DFT results

| formula | symmetry | system | method | remark | ω_max(Γ) [cm⁻¹] | experiment |
|---|---|---|---|---|---|---|
| V₂SiN₂S₂ | P6̄m2, no. 187 | - | MACE-MPA-0 (machine-learned potential) | without LO-TO splitting | 639 | - |
| Li₉Ge₄ | P6₃/mmc, no. 194 | - | PBE | without LO-TO splitting | 421 | - |
| ordered Cd₀.₅Hg₀.₅Se₀.₅Te₀.₅ | P3m1, no. 156 | - | PBE+D3(BJ) | without LO-TO splitting | 170 | - |
| ordered NbAs₀.₅P₁.₅ | Cm, no. 8 | - | MACE-MPA-0 (machine-learned potential) | without LO-TO splitting | 343 | - |
| ordered W₀.₅Mo₀.₅SSe | - | freestanding sheet, both in-plane lattice constants changed by +0.75% | PBEsol | without LO-TO splitting | 407 | - |
| ordered Sn₀.₅Ge₀.₅O₂ | Cmmm, no. 65 | ε_[010] = +2.4%, uniaxial | PET-OMat-S (machine-learned potential) | without LO-TO splitting | 713 | - |
| ω-Zr | P6/mmm | - | PBEsol | without LO-TO splitting | 148 | - |
| ordered AlP₀.₆As₀.₄ | R3m, no. 160 | ε_[0001] = +2%, uniaxial | MACE-MPA-0 (machine-learned potential) | without LO-TO splitting | 425 | - |
| NbSiC₂ | Cm, no. 8 | - | SevenNet-0 (machine-learned potential) | without LO-TO splitting | 811 | - |
| TiTaMoAl | F4̄3m, no. 216 | - | EAM (force field) | without LO-TO splitting | 269 | - |
| Pb₃HfTi₂O₉ | Cmmm, no. 65 | - | SevenNet-0+D3(BJ) (machine-learned potential) | without LO-TO splitting | 803 | - |
| PbCdSSe | P3m1 | - | PET-MAD-S 1.6 (machine-learned potential) | without LO-TO splitting | 284 | - |
| rock-salt aluminium phosphide | - | - | PBEsol+D3 | without LO-TO splitting | 260 | AlP (zincblende, F-43m): zone-centre TO phonon = 54.62 meV, or 440.5 cm⁻¹ (300 K) |
| hafnium orthosilicate | Cmmm, no. 65 | - | optB88-vdW | without LO-TO splitting | 860 | HfSiO4 (I41/amd): highest zone-centre phonon = 1022 cm⁻¹ (powder, Raman spectroscopy) |
| ordered Cd₀.₅Hg₀.₅Se | P4̄m2, no. 115 | biaxial ε_∥ = -0.5%, (001) plane | WC | without LO-TO splitting | 188 | - |
| Ta₂Co₁₂P₇ | P6̄, no. 174 | - | SevenNet-0 (machine-learned potential) | without LO-TO splitting | 409 | - |
| niobium disulphide | P3̄m1, no. 164 | - | optB88-vdW | without LO-TO splitting | 383 | NbS2 (3-layer polytype, R3m): highest zone-centre phonon = 450 cm⁻¹ (Raman spectroscopy) |
| GeGaSbS₄ | I4̄m2, no. 119 | - | PET-MAD-S 1.6 (machine-learned potential) | without LO-TO splitting | 290 | - |
| platinum(IV) sulfide | P3̄m1, no. 164 | biaxial ε_∥ = -1%, (0001) plane | PBE+D3(BJ) | without LO-TO splitting | 336 | PtS2 (P-3m1): highest zone-centre phonon = 343 cm⁻¹ (film, Raman) |
| InLiO | P4/mmm, no. 123 | biaxial ε_∥ = +1.5%, (110) plane | PET-OMAD-S (machine-learned potential) | without LO-TO splitting | 356 | - |
| TiNiAl2 | I4/mmm | +4.5% uniaxial strain along [001], other dimensions held | MACE-MPA-0 (machine-learned potential) | without LO-TO splitting | 300 | - |
| Cs₂FBr | R3̄m, no. 166 | - | PET-MAD-S 1.6 (machine-learned potential) | without LO-TO splitting | 155 | - |
| LiTi₂Se₄ | Fd3̄m, no. 227 | - | GFN1-xTB (tight binding) | without LO-TO splitting | 387 | - |
| B₂NP | P6̄m2, no. 187 | - | rev-vdW-DF2 | without LO-TO splitting | 1335 | - |